{"compound": "TlBi", "space_group": "P4/mmm", "method": "r2SCAN meta-GGA", "density [g/cm^3]": 10.79, "cohesive energy [eV/atom]": 2.16, "N(E_F) [per eV per atom]": 0.519}
{"compound": "LaZn2Al", "space_group": "Cmcm", "method": "DFT (PBE)", "heat of formation [eV/atom]": -0.38}
{"compound": "LiLaN2", "space_group": "Amm2", "method": "r2SCAN meta-GGA", "magnetic moment [μ_B/atom]": 0.00}
{"compound": "Sr2ZnWO6", "space_group": "C2/m", "method": "r2SCAN meta-GGA", "atomic volume [Å³ per atom]": 12.5, "experiment": "Sr2ZnWO6 (Fm-3m): volume 12.59 Å³/atom (diffraction)"}
{"compound": "KLiTl2O4", "space_group": "I-42m", "method": "r2SCAN meta-GGA", "magnetic moment [μ_B/atom]": 0.00}
{"compound": "W2Mo3Te6Cl6", "space_group": "Cm", "method": "r2SCAN+rVV10", "atomic volume [Å³ per atom]": 25.1}
{"compound": "NaTl2CrF6", "space_group": "Fm-3m", "method": "DFT (PBE)", "atomic volume [Å³ per atom]": 15.9}
{"compound": "LiMgPtSn", "space_group": "F-43m", "method": "DFT (PBE)", "density [g/cm^3]": 8.36, "ΔE vs. competing phases [meV atom⁻¹]": -51, "cohesive energy [eV/atom]": 3.61, "N(E_F) [per eV per atom]": 0.28}
{"compound": "MoMn2FeB", "space_group": "Cmcm", "method": "r2SCAN meta-GGA", "maximum atomic magnetic moment μ_max [Bohr magnetons]": 3.64, "net magnetization [T]": 0.00, "Fermi-level spin polarization magnitude [%]": 0.0, "energetic preference for ferromagnetism over the lowest-lying alternative ordering [meV per magnetic atom]": -207}
{"compound": "Tl2VO3", "space_group": "P21/m", "method": "r2SCAN+U", "atomic volume [Å³ per atom]": 18.0}
{"compound": "Na2AgLuCl6", "space_group": "P2_1/c", "method": "r2SCAN meta-GGA", "magnetic moment [μ_B/atom]": 0.00}
{"compound": "Rb2KAu6", "space_group": "P4/mmm", "method": "r2SCAN meta-GGA", "atomic volume [Å³ per atom]": 32.5}
{"compound": "K2CoO3", "space_group": "Cmcm", "method": "r2SCAN meta-GGA", "magnetic moment [μ_B/atom]": 0.00}
{"compound": "K2TiSiO5", "space_group": "C2/m", "method": "r2SCAN meta-GGA", "atomic volume [Å³ per atom]": 18.2}
{"compound": "Si4H", "space_group": "Cmce", "method": "DFT (PBE)", "calculated smallest valence-to-conduction band separation at the same k-point [eV]": 0.89}
{"compound": "Cs3TlTeS", "space_group": "Pmn2_1", "method": "DFT (PBE)", "calculated smallest valence-to-conduction band separation at the same k-point [eV]": 1.81}